First-principles data

[r2SCAN+D4] ScOCl [Pmmn] (remark: without LO-TO splitting): highest Γ-point phonon frequency = 591 cm^-1
[r2SCAN] KGa2AlF6 [Fm-3m] (remark: without LO-TO splitting): highest Γ-point phonon frequency = 596 cm^-1
[r2SCAN+rVV10] Ba2HfTe2Se2 [I4/mmm] (remark: without LO-TO splitting): highest Γ-point phonon frequency = 224 cm^-1
[r2SCAN+rVV10] K2HfO3 [P63/mcm] (remark: without LO-TO splitting): highest Γ-point phonon frequency = 645 cm^-1
[r2SCAN] LiTaO2 [R3m] (remark: without LO-TO splitting): highest Γ-point phonon frequency = 640 cm^-1
[r2SCAN] Nd2TiN2S2 [Fmm2] (remark: without LO-TO splitting): highest Γ-point phonon frequency = 544 cm^-1
[r2SCAN] NbVO5 [P4] (remark: without LO-TO splitting): highest Γ-point phonon frequency = 980 cm^-1
[r2SCAN+rVV10] Cs2SrI4 [I4/mmm] (remark: without LO-TO splitting): highest Γ-point phonon frequency = 100 cm^-1
[r2SCAN] BAsO3 [P21] (remark: without LO-TO splitting): highest Γ-point phonon frequency = 1362 cm^-1
[r2SCAN] TlPbSCl [Cmc21] (remark: without LO-TO splitting): highest Γ-point phonon frequency = 210 cm^-1
[r2SCAN] NaYS2 [R-3m] (remark: without LO-TO splitting): highest Γ-point phonon frequency = 278 cm^-1; vs experiment: highest zone-centre phonon 279 cm⁻¹ (powder, Raman)
[r2SCAN] LiThCuP2 [P3m1] (remark: without LO-TO splitting): highest Γ-point phonon frequency = 472 cm^-1